When Sn3C2Ge [P3m1] is calculated with r²SCAN+rVV10, the atomic volume is 20 Å3/atom.
When ordered Cd₀.₅Zn₀.₅Te [R3m] is calculated with GGA-PBE, the atomic volume is 33 Å3/atom.
When Ba1 Mg2 P2 [P3̄m1] is calculated with GGA-PBEsol, the atomic volume is 24 Å3/atom.
We ran GFN1-xTB (tight binding) on Ge1 Si2 [C2/c] and found that its atomic volume is 23 Å3/atom.
When face-centered cubic Al is calculated with GGA-PBE, the atomic volume is 16 Å3/atom. Experiment gives it a volume of 16.60 Å³/atom (diffraction).
We ran PBE+U on Ag2 Gd2 Pb1 [P4/mbm] and found that its atomic volume is 26 Å3/atom.
When orthorhombic ZnSnN₂ [Pna2₁] is calculated with LDA, the atomic volume is 13 Å3/atom.
When AuBr [P42/ncm] is calculated with PET-MAD-S 1.6+D3(BJ) (machine-learned potential), the atomic volume is 27 Å3/atom. When AuBr (P42/ncm) is measured, the volume is 28.02 Å³/atom (diffraction).